Calculated properties

formula, space group, case, theory, "calculated direct gap E_g,dir [eV]", experiment
ordered In0.5Al0.5Se, Cm, "+2% uniaxial strain along [100], other dimensions held", PBE0@PBE, 2.351, -
magnesium zinc oxide (MgZn2O3), Cmc2_1, "-3% uniaxial strain along [010], other dimensions held", DFT-PBEsol, 1.493, "MgZn2O3 (alloy, P63mc): band gap 3.99 eV (film, optical transmission)"